PBEsol predicts that LaYAs2Te2 (Pmc21) (1 + 1 superlattice) has a V/N of 26.0 Å³/atom.
HISS predicts that In2Se (R-3m) has a V/N of 27.5 Å³/atom.
PBEsol gives Au2Ti (Cmcm) a V/N of 16.5 Å³/atom. In experiments on Au2Ti (I4/mmm), the volume is 16.74 Å³/atom (diffraction).
PET-OMAD-S (machine-learned potential) gives Cu2Al (Pnma) a V/N of 12.3 Å³/atom.
PBEsol gives GePd2Pt2Si (P3m1) (periodic 2/2 multilayer) a V/N of 15.2 Å³/atom.
HSE06 predicts that Ca2CuGe3Zn4 (P-4m2) has a V/N of 18.8 Å³/atom.
r²SCAN predicts that Bi2O8TaV (I-4m2) (periodic 1/1 multilayer) has a V/N of 15.1 Å³/atom.
PBEsol gives ordered Ti3Ta0.5Nb0.5 (Pmm2) (periodic 1/1 multilayer) a V/N of 16.9 Å³/atom.
PBEsol predicts that ordered GaP0.5As0.5 (Cm) has a V/N of 21.3 Å³/atom.
OFR2 predicts that B2 RhAl (Pm-3m) has a V/N of 13.1 Å³/atom.
OFR2 predicts that NiAs-type AlP (P63/mmc) has a V/N of 16.0 Å³/atom.
PBEsol gives zinc-blende GaN (F-43m) a V/N of 11.4 Å³/atom. Measurements on GaN (P63mc) find a volume of 11.52 Å³/atom (diffraction).
r²SCAN predicts that YScN2 (P4/mmm) (1 + 1 superlattice) has a V/N of 13.2 Å³/atom.
rev-vdW-DF2 predicts that CdGeSSeSn2Te2 (Pm) (periodic 2/2 multilayer) has a V/N of 27.5 Å³/atom.
r²SCAN predicts that HfScGa4 (Pmmm) (1 + 1 superlattice) has a V/N of 17.1 Å³/atom.
SevenNet-l3i5 (machine-learned potential) gives CoMnNiPd (P3m1) (periodic 3/3 multilayer) a V/N of 12.2 Å³/atom.
rev-vdW-DF2 predicts that AuTaZr2 (P4/mmm) has a V/N of 19.8 Å³/atom.
TM gives GaRhV6 (Pm-3) a V/N of 13.4 Å³/atom.
HSE06 gives SrGeO3 (Pm-3m) a V/N of 10.9 Å³/atom. In experiments on SrGeO3 (C2/c), the volume is 15.91 Å³/atom (293 K, diffraction).
r²SCAN predicts that BC2W2 (Imm2) has a V/N of 9.4 Å³/atom.
PBEsol predicts that half-Heusler PtSbYb has a V/N of 23.1 Å³/atom.
optB86b-vdW gives ordered Cr3Sn0.5Ge0.5 (P-3m1) (periodic 2/2 multilayer) a V/N of 13.1 Å³/atom.
PBEsol predicts that CoMn3 (P-6m2) has a V/N of 10.2 Å³/atom.
r²SCAN gives AlZr2 (Cmcm) a V/N of 20.7 Å³/atom.